Calculated properties

hexagonal Er<sub>3</sub>CuGeS<sub>7</sub> (P6<sub>3</sub>) | r²SCAN | ion-clamped dielectric constant: 7.10 | ionic part of the relative permittivity: 7.76 | RI: 2.67 | Δn: 0.030 | reflectivity below the band gap: 0.206 | electronic part of the polarisability (α<sub>el</sub>): 38.4 Å³ per formula unit
CaMnSiO4(OH) (P212121) | r2SCAN+U and HSE06 | ion-clamped dielectric constant: 3.47 | ionic part of the relative permittivity: 6.38 | RI: 1.86 | Δn: 0.117 | reflectivity below the band gap: 0.091 | electronic part of the polarisability (α<sub>el</sub>): 9.95 Å³ per formula unit; vs measured: refractive index = 1.84 (mozartite, at 589 nm, least principal value)
HoFeO<sub>3</sub> perovskite | r2SCAN+U and HSE06 | ion-clamped dielectric constant: 4.97 | ionic part of the relative permittivity: 18.5 | RI: 2.23 | Δn: 0.055 | reflectivity below the band gap: 0.145 | electronic part of the polarisability (α<sub>el</sub>): 7.57 Å³ per formula unit; vs measured: size of the birefringence = 0.042 (orthorhombic perovskite, at 633 nm)
indium beta-alumina (InAl<sub>11</sub>O<sub>17</sub>) | HSE | ion-clamped dielectric constant: 3.00 | RI: 1.73 | Δn: 0.016 | reflectivity below the band gap: 0.072 | electronic part of the polarisability (α<sub>el</sub>): 29.6 Å³ per formula unit
tetragonal ZnInGaTe<sub>4</sub> (I-4) | HSE | ion-clamped dielectric constant: 8.50 | RI: 2.92 | Δn: 0.030 | reflectivity below the band gap: 0.239 | electronic part of the polarisability (α<sub>el</sub>): 37.7 Å³ per formula unit
rhombohedral NdAlH<sub>6</sub> (R-3m) | r²SCAN (remark: has imaginary modes) | ion-clamped dielectric constant: 5.96 | RI: 2.44 | Δn: 0.018 | reflectivity below the band gap: 0.175 | electronic part of the polarisability (α<sub>el</sub>): 11.0 Å³ per formula unit | maximum polar LO phonon wavenumber: 1590 cm⁻¹
tetragonal Ba<sub>2</sub>NbVO<sub>6</sub> (I4/mmm) | r2SCAN+U and HSE06 | ion-clamped dielectric constant: 5.08 | ionic part of the relative permittivity: 29.4 | RI: 2.25 | Δn: 0.039 | reflectivity below the band gap: 0.148 | electronic part of the polarisability (α<sub>el</sub>): 18.3 Å³ per formula unit
NiWO4 (P2/c) | HSE | ion-clamped dielectric constant: 4.94 | RI: 2.22 | Δn: 0.128 | reflectivity below the band gap: 0.144 | electronic part of the polarisability (α<sub>el</sub>): 8.72 Å³ per formula unit
CsCl-type RbBr (Pm-3m) | HSE | ion-clamped dielectric constant: 2.78 | RI: 1.67 | Δn: 0.000 | reflectivity below the band gap: 0.063 | electronic part of the polarisability (α<sub>el</sub>): 6.02 Å³ per formula unit; vs measured: RbBr (Fm-3m): electronic permittivity = 2.33, refractive index = 1.553 (single crystal, at 589 nm, 298 K)
monoclinic SiP<sub>2</sub>O<sub>7</sub> | HSE | ion-clamped dielectric constant: 2.58 | RI: 1.60 | Δn: 0.006 | reflectivity below the band gap: 0.054 | electronic part of the polarisability (α<sub>el</sub>): 8.95 Å³ per formula unit
Sr2SnSeS3 (Ama2) | r2SCAN and r2SCAN+rVV10 | ion-clamped dielectric constant: 5.00 | ionic part of the relative permittivity: 5.66 | RI: 2.24 | Δn: 0.051 | reflectivity below the band gap: 0.146 | electronic part of the polarisability (α<sub>el</sub>): 26.4 Å³ per formula unit
monoclinic NaCaBe<sub>2</sub>(BO<sub>3</sub>)<sub>2</sub>F (Cc) | HSE | ion-clamped dielectric constant: 2.50 | RI: 1.58 | Δn: 0.079 | reflectivity below the band gap: 0.051 | electronic part of the polarisability (α<sub>el</sub>): 10.4 Å³ per formula unit
tetragonal NdBi<sub>2</sub>O<sub>4</sub>Cl (P4/mmm) | r²SCAN | ion-clamped dielectric constant: 5.17 | ionic part of the relative permittivity: 25.0 | RI: 2.27 | Δn: 0.167 | reflectivity below the band gap: 0.151 | electronic part of the polarisability (α<sub>el</sub>): 19.4 Å³ per formula unit
orthorhombic Cu<sub>2</sub>CoO<sub>3</sub> (Pmmn) | r2SCAN+U and HSE06 | ion-clamped dielectric constant: 5.38 | ionic part of the relative permittivity: 5.35 | RI: 2.32 | Δn: 0.403 | reflectivity below the band gap: 0.158 | electronic part of the polarisability (α<sub>el</sub>): 8.62 Å³ per formula unit
post-perovskite CaRuO<sub>3</sub> | r2SCAN and HSE06 | ion-clamped dielectric constant: 6.31 | ionic part of the relative permittivity: 11.0 | RI: 2.51 | Δn: 0.626 | reflectivity below the band gap: 0.185 | electronic part of the polarisability (α<sub>el</sub>): 8.51 Å³ per formula unit
trigonal AgVTeO<sub>6</sub> (P-31c) | r²SCAN (remark: has imaginary modes) | ion-clamped dielectric constant: 8.12 | RI: 2.85 | Δn: 0.409 | reflectivity below the band gap: 0.231 | electronic part of the polarisability (α<sub>el</sub>): 19.0 Å³ per formula unit | maximum polar LO phonon wavenumber: 691 cm⁻¹
orthorhombic Tl<sub>2</sub>S<sub>5</sub> (P2<sub>1</sub>2<sub>1</sub>2<sub>1</sub>) | r2SCAN and r2SCAN+rVV10 | ion-clamped dielectric constant: 6.73 | ionic part of the relative permittivity: 8.99 | RI: 2.59 | Δn: 0.122 | reflectivity below the band gap: 0.197 | electronic part of the polarisability (α<sub>el</sub>): 28.2 Å³ per formula unit
orthorhombic RbSc<sub>3</sub>F<sub>10</sub> (Pmma) | HSE | ion-clamped dielectric constant: 2.22 | RI: 1.49 | Δn: 0.028 | reflectivity below the band gap: 0.039 | electronic part of the polarisability (α<sub>el</sub>): 13.7 Å³ per formula unit
tetragonal PrBi<sub>2</sub>O<sub>4</sub>Cl (P4/mmm) | HSE | ion-clamped dielectric constant: 4.92 | RI: 2.22 | Δn: 0.164 | reflectivity below the band gap: 0.143 | electronic part of the polarisability (α<sub>el</sub>): 19.1 Å³ per formula unit
triclinic SeS<sub>2</sub> (P1) | r2SCAN and r2SCAN+rVV10 | ion-clamped dielectric constant: 5.18 | ionic part of the relative permittivity: 0.21 | RI: 2.28 | Δn: 0.395 | reflectivity below the band gap: 0.152 | electronic part of the polarisability (α<sub>el</sub>): 11.4 Å³ per formula unit
SrBe2N2 (I4/mcm) | HSE | ion-clamped dielectric constant: 4.49 | RI: 2.12 | Δn: 0.015 | reflectivity below the band gap: 0.129 | electronic part of the polarisability (α<sub>el</sub>): 7.60 Å³ per formula unit
orthorhombic BaBi(SeO<sub>3</sub>)<sub>2</sub>Cl (Cmc2<sub>1</sub>) | HSE | ion-clamped dielectric constant: 3.83 | RI: 1.96 | Δn: 0.123 | reflectivity below the band gap: 0.105 | electronic part of the polarisability (α<sub>el</sub>): 21.4 Å³ per formula unit
hexagonal CaAl<sub>2</sub>O<sub>4</sub> | r²SCAN | ion-clamped dielectric constant: 2.77 | ionic part of the relative permittivity: 6.18 | RI: 1.67 | Δn: 0.015 | reflectivity below the band gap: 0.062 | electronic part of the polarisability (α<sub>el</sub>): 7.93 Å³ per formula unit; vs measured: CaAl2O4 (P21/c): refractive index = 1.643 (at 589 nm), size of the birefringence = 0.02 (single crystal, at 589 nm)
tetragonal CaCu<sub>2</sub>O<sub>2</sub> (I4<sub>1</sub>/amd) | r²SCAN | ion-clamped dielectric constant: 6.05 | ionic part of the relative permittivity: 16.1 | RI: 2.46 | Δn: 0.116 | reflectivity below the band gap: 0.178 | electronic part of the polarisability (α<sub>el</sub>): 9.77 Å³ per formula unit
CuP2 (P21/c) | r²SCAN | ion-clamped dielectric constant: 14.5 | ionic part of the relative permittivity: 0.39 | RI: 3.81 | Δn: 0.157 | reflectivity below the band gap: 0.341 | electronic part of the polarisability (α<sub>el</sub>): 9.36 Å³ per formula unit; vs measured: CuP2 (monoclinic, P21/c): electronic permittivity = 10.5 (film, 300 K, spectroscopic ellipsometry)
Sc2Te5O13 (P-1) | r2SCAN and r2SCAN+rVV10 | ion-clamped dielectric constant: 4.66 | ionic part of the relative permittivity: 12.0 | RI: 2.16 | Δn: 0.097 | reflectivity below the band gap: 0.134 | electronic part of the polarisability (α<sub>el</sub>): 36.7 Å³ per formula unit
orthorhombic Y<sub>3</sub>AlS<sub>6</sub> (Cmc2<sub>1</sub>) | HSE | ion-clamped dielectric constant: 5.45 | RI: 2.33 | Δn: 0.037 | reflectivity below the band gap: 0.160 | electronic part of the polarisability (α<sub>el</sub>): 32.6 Å³ per formula unit
hexagonal YScO<sub>3</sub> (P6<sub>3</sub>cm) | HSE | ion-clamped dielectric constant: 3.72 | RI: 1.93 | Δn: 0.047 | reflectivity below the band gap: 0.101 | electronic part of the polarisability (α<sub>el</sub>): 7.59 Å³ per formula unit
monoclinic UB<sub>4</sub>O<sub>8</sub> (C2/c) | r2SCAN+U and HSE06 | ion-clamped dielectric constant: 3.64 | ionic part of the relative permittivity: 8.78 | RI: 1.91 | Δn: 0.071 | reflectivity below the band gap: 0.097 | electronic part of the polarisability (α<sub>el</sub>): 12.4 Å³ per formula unit
orthorhombic Cs<sub>3</sub>Na<sub>2</sub>SnP<sub>3</sub> (Cmce) | r2SCAN and r2SCAN+rVV10 | ion-clamped dielectric constant: 5.82 | ionic part of the relative permittivity: 4.86 | RI: 2.41 | Δn: 0.210 | reflectivity below the band gap: 0.171 | electronic part of the polarisability (α<sub>el</sub>): 41.0 Å³ per formula unit
SrInGaF6 (P312) | r²SCAN (remark: has imaginary modes) | ion-clamped dielectric constant: 2.43 | RI: 1.56 | Δn: 0.017 | reflectivity below the band gap: 0.048 | electronic part of the polarisability (α<sub>el</sub>): 12.6 Å³ per formula unit | maximum polar LO phonon wavenumber: 505 cm⁻¹
trigonal Ca<sub>3</sub>Bi<sub>2</sub> (P-3m1) | HSE | ion-clamped dielectric constant: 8.98 | RI: 3.00 | Δn: 0.207 | reflectivity below the band gap: 0.249 | electronic part of the polarisability (α<sub>el</sub>): 30.4 Å³ per formula unit